Simulation summary

| Compound | Symmetry | System | Method | Remark | Result | measured |
|---|---|---|---|---|---|---|
| C12H14Cl2P2O8 | P-1 | - | rVV10 | - | Voigt–Reuss–Hill shear modulus 4.87 GPa; VRH Young's modulus 13.20 GPa; polycrystalline Poisson's ratio ν (Hill average) 0.355 | - |
| O3Se | P-42_1c, no. 114 | - | r2SCAN+D3(BJ) | - | mean atomic volume 15 Å³/atom | volume 15.32 Å³/atom (diffraction) |
| Hf4Mn | Ibam, no. 72 | (001) biaxial strain, ε = +1% | BEEF-vdW | - | average DOS within approximately ±0.2 eV of the Fermi level 1.149 states/eV per atom; spin polarization around the Fermi energy -6.62 %; maximum site-projected spin moment 0.988 Bohr magnetons | - |
| ordered Hg0.5Zn0.5S0.5Se0.5 | P6_3mc, no. 186 | - | HSE06 | - | calculated minimum vertical band gap 1.199 eV; direction-averaged hole mass m_h (harmonic mean) 0.266 m_e | - |
| Cd2Cu4HfS8Sn | Amm2, no. 38 | - | HSE06 | - | mean atomic volume 21 Å³/atom | - |
| Cs2FeSe2 | Ibam, no. 72 | - | PET-OMat-S (machine-learned potential) | - | Voigt–Reuss–Hill shear modulus 7.54 GPa; VRH Young's modulus 19.37 GPa; polycrystalline Poisson's ratio ν (Hill average) 0.285; longitudinal wave speed c_L in a polycrystal 2.404 km/s; polycrystalline transverse sound velocity 1.319 km/s; θ_D from the mean sound velocity 131.7 K | - |
| AgSnTlS3 | Cmcm | -0.8% biaxial strain in the (001) plane | r2SCAN | - | maximum first-shell bond length around tin 3.015 Å; (001) out-of-plane strain 0.457 % | - |
| Br6CdCrK | P312, no. 149 | (0001) biaxial strain, ε = -0.5% | DD-PBE0 | - | calculated VBM–CBM gap 4.1 eV | - |
| Rh4Fe | R-3m | - | PBEsol | - | spin polarization around the Fermi energy -4.65 % | - |
| AgGdOSe | P4/nmm, no. 129 | - | PBEsol+U | - | direction-averaged hole mass m_h (harmonic mean) 0.390 m_e; maximum site-projected spin moment 6.853 Bohr magnetons | - |
| BiSbSe3 | Cc, no. 9 | - | PBEsol | - | d_avg (Se site to first-shell neighbours) 2.823 Å | - |
| 2H-AgAlO2 | - | (11-20) biaxial strain, ε = +1.2% | MS0 | - | mean atomic volume 11 Å³/atom | unstrained AgAlO2 (P63/mmc): volume 11.09 Å³/atom (diffraction) |
| Ca2NSbZn | P2_1/m, no. 11 | +1% biaxial strain parallel to (100), zero out-of-plane strain | HSE06 | - | nearest-neighbor distance averaged over all atoms 2.256 Å; shortest Sb–X distance (X in the first shell) 2.586 Å; maximum first-shell bond length around antimony 2.586 Å | - |
| Ni4S4V | I-42m, no. 121 | - | r2SCAN+rVV10 | - | enthalpy of formation -0.6 eV atom⁻¹ | - |
| C3Ga3Sc | P6_3/mmc, no. 194 | - | PET-OMat-S (machine-learned potential) | - | Voigt–Reuss–Hill shear modulus 111.4 GPa; VRH Young's modulus 265.4 GPa; second-order elastic constant C11 347.8 GPa; second-order elastic constant C12 92.54 GPa; second-order elastic constant C13 55.12 GPa; second-order elastic constant C33 227.0 GPa | - |
| Mo2NO5Pb2 | P4/mmm, no. 123 | - | MACE-MPA-0 (machine-learned potential) | without LO-TO splitting | top zone-centre optical mode 455 cm^-1 | - |